DFT results

| crystal | symmetry | case | measured | method | remark | result |
|---|---|---|---|---|---|---|
| CaMg2Sb2 | P-3m1 | at 2 GPa | - | PBEsol | - | computed band gap 0.59 eV |
| Zn2AsBr | P-4m2, no. 115 | - | - | PET-OMAD-S (machine-learned potential) | - | ΔH_f -0.41 eV/atom |
| MgCd3SeTe3 | P3m1, no. 156 | - | - | rMS-RPBEl | - | computed minimum direct band gap 0.860 eV |
| ZnCd2Se3 | P3m1 | -1% uniaxial strain along [0001] | - | r2SCAN | - | elastic strain energy 0.604 meV atom⁻¹; longitudinal stress in uniaxial tension (+) or compression (−) -0.721 GPa |
| SnGe3Si8 | P3m1 | - | - | PET-OMAD-S (machine-learned potential) | - | ΔH_f 0.05 eV/atom |
| Fe2CoIr6 | P-31m, no. 162 | - | - | HSE06 | - | electronic DOS in a window of about ±0.4 eV centered on the Fermi energy 0.572 states/eV per atom; spin polarization near E_F 5.17 %; max. Γ phonon freq. (computed cell) 300.1 cm-1; maximum site-projected spin moment 3.550 μB; ΔE_mix vs. P-3m1 FeIr2 and P-3m1 CoIr2 -16.74 meV atom⁻¹ |
| Ba3SrLi3AgAs4 | Cm | - | - | PBEsol | - | crystal density 5.011 g/cm3; mean nearest-neighbour distance 2.860 Å; a 18.83 Å; unit-cell parameter b 4.552 Å; c 7.894 Å; conventional-cell β 114.7 deg |
| wurtzite MgS | P63mc | - | MgS (Fm-3m): volume = 17.61 Å³/atom (diffraction) | revTPSS | - | cell volume per atom 22.9 A^3/atom |
| Y3IrAg2 | P-3m1 | - | - | HSE06 | - | ΔH_f -0.56 eV/atom |
| Mo2RhPt | Pmmm | - | - | r2SCAN | - | cell volume per atom 14.8 A^3/atom |
| In7As2Bi5 | R3m | - | - | r2SCAN | - | electronic DOS in a window of about ±0.4 eV centered on the Fermi energy 0.098 states/eV per atom |
| PbGeSiN4 | Imma, no. 74 | - | - | PET-OMat-S (machine-learned potential) | - | bulk modulus 186 GPa |
| Ga2Se2Te | R-3m | +1% biaxial strain in the (0001) plane | - | SCAN | - | computed band gap 0.00 eV |
| KNa2VO4 | I-42m, no. 121 | - | - | LDA+U | - | bulk modulus 53 GPa |
| Fr4ZnAs2 | R-3m, no. 166 | - | - | HISS+SOC | - | computed minimum direct band gap 1.149 eV |
| Na8SeO3 | Pm-3m | - | - | HSE06@PBE | - | computed band gap 2.88 eV |
| CdHg3ZnTe5 | R3m, no. 160 | - | - | PBEsol | without LO-TO splitting | highest optical phonon frequency at Γ 179 cm-1 |
| TiCu3Al2 | P4/mmm | - | - | PBEsol+DMFT | - | largest local d moment surviving at long times in the paramagnet 0.456 μB; maximum equal-time d-shell moment 1.698 μB; mass enhancement m*/m 1.396 |
| Ba3GaO | Pm-3m, no. 221 | - | - | TPSS | - | cell volume per atom 31.8 A^3/atom |
| Ga4AsSb3 | P3m1, no. 156 | - | - | HSE06 | doubtful: it includes the strain energy of another functional's geometry | ΔH_f -0.26 eV/atom |
| NbPt3 | Pm-3m | +0.5% biaxial strain in the (001) plane | - | PBEsol | - | computed band gap 0.00 eV |
| MgScCu4 | F-43m, no. 216 | at the lattice parameters of MgYCu4 | - | HSE06 | - | computed band gap 0.00 eV |
| CoInSb | F-43m, no. 216 | - | - | MACE-MPA-0 (machine-learned potential) | - | modulus of rigidity (Hill average) 37.90 GPa; Young's modulus (Voigt–Reuss–Hill average) 97.25 GPa; elastic constant C11 137.8 GPa; elastic constant C12 43.11 GPa; elastic constant C44 32.64 GPa; Poisson's ratio ν_H in the Hill approximation 0.283 |
| SC16 GaAs | Pa-3 | - | GaAs (F-43m): highest zone-centre phonon = 269.1 cm⁻¹ (polycrystal, 295 K, micro-Raman) | GAM | without LO-TO splitting | highest optical phonon frequency at Γ 233 cm-1 |